Calculated properties

At the GGA-PBE level, TiNb2N3 [C2/m] shows an average DOS within approximately ±0.4 eV of the Fermi level of 0.439 states/eV per atom, a shear modulus (VRH average) of 154.9 GPa and a Hill-averaged Young's modulus of 395.7 GPa.

According to GGA-PBEsol, YFe3 [R-3m] (biaxially strained by +2% in the (0001) plane, cell otherwise fixed) has an average DOS within approximately ±0.4 eV of the Fermi level of 1.038 states/eV per atom, a degree of spin polarisation around E_F of -12.07 %, a largest single-site spin moment (m_max) of 2.054 μ_B, an E_strain of 9.739 meV atom⁻¹ and an average in-plane stress (tensile positive) of 5.074 GPa. When unstrained YFe3 (R-3m) is measured, the ordered moment is 1.77 μB (polycrystal, for Fe, 2 K, mean over Fe sites).

At the rev-vdW-DF2 level, WMo2ReTe8 [Pmm2] shows an average DOS within approximately ±0.4 eV of the Fermi level of 0.236 states/eV per atom.

According to GFN1-xTB (tight binding), Mo6SnS8 [R-3] has an average DOS within approximately ±0.4 eV of the Fermi level of 0.602 states/eV per atom.

According to r²SCAN, HfTiRu2O8 [P2/m] (+2.4% uniaxial deformation along [100], cell otherwise fixed) (remark: doubtful: the average over energy may be far from the value at the Fermi level itself, and can even change the other way) has an average DOS within approximately ±0.4 eV of the Fermi level of 0.636 states/eV per atom.

At the DFT-LDA level, CSi5 [P-6m2] shows an average DOS within approximately ±0.4 eV of the Fermi level of 0.131 states/eV per atom.

At the GGA-PBE level, Ba3ZrRu2O9 [P-3m1] shows an average DOS within approximately ±0.4 eV of the Fermi level of 0.284 states/eV per atom, a degree of spin polarisation around E_F of -31.24 %, a shear modulus (VRH average) of 90.91 GPa, a Hill-averaged Young's modulus of 229.4 GPa, a second-order elastic constant C11 of 278.5 GPa and a second-order elastic constant C12 of 98.58 GPa.

According to r²SCAN, HfZrMo2N4 [P-6m2] has an average DOS within approximately ±0.4 eV of the Fermi level of 0.248 states/eV per atom.